PBEsol gives tetragonal LiCa2NTe in P4/mmm, tetragonal (remark: doubtful: the gap is so narrow that the bands may be inverted) a directional harmonic mean hole mass ⟨1/mh*⟩⁻¹ of 0.304 m_0.

HSE06 gives MgTe in Fm-3m (at 2 GPa) a computed direct band gap of 3.165 eV. In experiments on MgTe (F-43m) at ambient pressure, the band gap is 3.6 eV.

rVV10 gives hexagonal GaTe in P63/mmc (+2.4% uniaxial strain along [1-100], other dimensions held) a density of states within about 0.2 eV of the Fermi energy of 0.027 states/eV per atom, a strain energy per atom of 3.574 meV atom⁻¹ and a uniaxial stress σ (positive in tension) of 1.471 GPa.

HSE06 predicts that tetragonal ZrMo2N in P4/nmm, tetragonal (with the lattice vectors of ZrNb2N) has a lowest zone-center optical phonon frequency (negative if imaginary) of 85.45 cm^-1.

PBEsol gives Cs2Li3At5 in C2/m (+2.4% biaxial strain in the (100) plane) a mean atomic volume of 41 Å^3/atom.

PBEsol predicts that MgTlAsCl6 in P312 (on the lattice of MgTlSbCl6) has a lowest zone-center optical phonon frequency (negative if imaginary) of 27.70 cm^-1.

PBEsol predicts that hexagonal RhSn in P6_3/mmc, hexagonal (with the lattice vectors of RhBi) has a lowest zone-center optical phonon frequency (negative if imaginary) of 107.2 cm^-1.

HSE06 predicts that trigonal RbHgInF6 in P312, trigonal has a computed direct band gap of 5.021 eV.

SevenNet-0 (machine-learned potential) gives ScRh2Si2 in I4/mmm a bulk elastic modulus of 158 GPa.

AM05 gives orthorhombic VAg3Au in Cmcm, orthorhombic (remark: not the ground state; doubtful: it includes the strain energy of another functional's geometry) a formation energy per atom of 0.2 eV per atom.

EAM (force field) predicts that Ti2Ni3Pd3 in C222 has a mean atomic volume of 14 Å^3/atom.

r2SCAN gives tetragonal In5P3Sb2 in I-4m2, tetragonal a c33 of 80.84 GPa, a c44 of 35.61 GPa, a νH of 0.286, an empirical-model Hv of 4.262 GPa, a longitudinal sound velocity vl (polycrystalline) of 4.271 km s⁻¹ and a vt (polycrystal) of 2.338 km s⁻¹.

SevenNet-0+D3(BJ) (machine-learned potential) gives monoclinic Na3YP2O8 in C2/m, monoclinic (remark: without LO-TO splitting) a top zone-centre optical mode of 1107 cm^-1.

r2SCAN+D3(BJ) gives monoclinic Ti2HgCl4 in C2/m, monoclinic (remark: doubtful) an effective mass of electrons of 1.51 m_0.

optB88-vdW gives trigonal TiSnPtS6 in P3m1, trigonal (shear strain of +3.6% between the [1-100] and [11-20] directions) a τ of 1.914 GPa.

LDA (VWN) gives Hf2RhAl3 in R-3m a computed E_gap of 0.0 eV.

LDA gives cubic Sr3BiBr3 in Pm-3m, cubic a directional harmonic mean hole mass ⟨1/mh*⟩⁻¹ of 0.270 m_0.

r2SCAN gives trigonal RbCdIrBr6 in P312, trigonal a mean atomic volume of 35 Å^3/atom.

LDA predicts that rhombohedral Sn2GeSi2 in R-3m, rhombohedral (biaxially strained by +1.6% in the (0001) plane, cell otherwise fixed) has a density of states within about 0.2 eV of the Fermi energy of 0.126 states/eV per atom, a strain energy per atom of 5.629 meV atom⁻¹ and a mean in-plane stress (negative in compression) of 2.130 GPa.

PBEsol predicts that tetragonal BeCdSi2As4 in I-4, tetragonal (under uniaxial strain of -2.25% in the [001] direction) has a strain energy per atom of 2.511 meV atom⁻¹ and a uniaxial stress σ (positive in tension) of -1.648 GPa.

r2SCAN predicts that tetragonal VMnGa in I4mm, tetragonal (with the lattice vectors of VMnAl) has a lowest zone-center optical phonon frequency (negative if imaginary) of 191.3 cm^-1.

r2SCAN gives Zr2SiSb3 in P-4m2 a calculated density of 7.181 g/cc, a mean nearest-neighbour (NN) spacing of 2.905 Å, a length of lattice vector a of 3.912 Å, a unit-cell parameter c of 8.701 Å and an avg. NN distance at the Zr site (9 neighbors) of 2.991 Å.

PBEsol gives MgMoN2 in P63/mmc (at 6 GPa) a bulk elastic modulus of 289 GPa.

MGGAC predicts that anatase TiO2 (shear strain of +3% between the [001] and [100] directions) has a computed E_gap of 2.8 eV. In experiments on unstrained TiO2 (anatase, I41/amd), the band gap is 3.2 eV (bulk value).